Calculated properties

α-quartz SiO2 (space group P3221) was studied in DFT-PBE, where its volume per atom equals 13.0 A^3/atom. Experiment gives it a volume of 12.62 Å³/atom (diffraction).
Within SevenNet-0 (machine-learned potential), Cs2SnPbF6 (space group P4/mmm) is found to have a volume per atom of 22.9 A^3/atom.
Within DFT-PBEsol, hcp Mg is found to have a volume per atom of 22.5 A^3/atom. Measurements on it find a volume of 23.24 Å³/atom (diffraction).
Within PET-OMAD-S (machine-learned potential), Cd4SeS3 (space group P-43m) is found to have a volume per atom of 25.5 A^3/atom.